Computed values

compound, space group, case, experiment, functional, remark, result
AuPd, -, "(110)-cut slab, ≈10-Å-thick layer, film plane {100} in the underlying cubic frame, outermost Au exchanged for Cu", -, DFT (PBEsol), -, electronic DOS in a window of about ±0.2 eV centered on the Fermi energy 0.819 states/eV per atom
FeB, Pnma, -, "ordered moment = 1.1 μB (for Fe, 4 K, magnetisation)", LDA (VWN), -, electronic DOS in a window of about ±0.2 eV centered on the Fermi energy 0.822 states/eV per atom; spin polarization near the Fermi level -77.56 %; maximum atom-resolved spin moment 1.130 μ_B
fcc Ba, -, "(111) facet, film thickness 10.7 Å", -, MS2, doubtful, electronic DOS in a window of about ±0.2 eV centered on the Fermi energy 2.060 states/eV per atom
TaN, P63/mmc, "(10-10) surface, 7.5 Å film", -, DFT (PBEsol), -, electronic DOS in a window of about ±0.2 eV centered on the Fermi energy 0.458 states/eV per atom